Calculated properties

PBEsol predicts that B4Fe2MnNi [No. 6] has a magnetization M of 0.40 Bohr magnetons per atom.
vdW-DF-cx gives Al$_{4}$PbSi [R3m] a mean atomic volume of 21.2 Å3/atom.
rigid-ion Morse (force field) gives GeSi3O8 [P321] an energy relative to the ordered P3 structure of -0.006 meV/atom.
GLLB-SC gives ordered Hf$_{0.5}$Zr$_{0.5}$O$_{2}$ [Pmmn] (biaxially strained by -1% in the (001) plane) a calculated smallest direct gap of 7.439 eV.
PBEsol predicts that tin dioxide [P6$_{3}$/mmc] has an electron effective mass m* of 0.25 m_0. As measured, SnO2 (P42/mnm) has an electron mass of 0.3 m_e (density-of-states).
rSCAN gives willemite-II Si3N4 [I-43d] (at 15 GPa) a mean atomic volume of 9.0 Å3/atom. In the lab, Si3N4 (P63/m) at ambient pressure shows a volume of 10.40 Å³/atom (295 K, diffraction).
r2SCAN predicts that Al$_{3}$As$_{2}$Sb [Cm] has a cell length a of 13.68 Å, a unit-cell parameter b of 4.135 Å, a c-axis lattice parameter of 11.68 Å, a crystallographic density D$_{x}$ of 3.912 g/cc, an average nearest-neighbor distance ⟨d$_{NN}$⟩ of 2.494 Å and a cell angle beta (conventional cell) of 115.1 °.
HSE06 predicts that La$_{2}$GaAlO$_{6}$ [R$\bar{3}$] has a calculated E$_{gap}$ of 5.92 eV.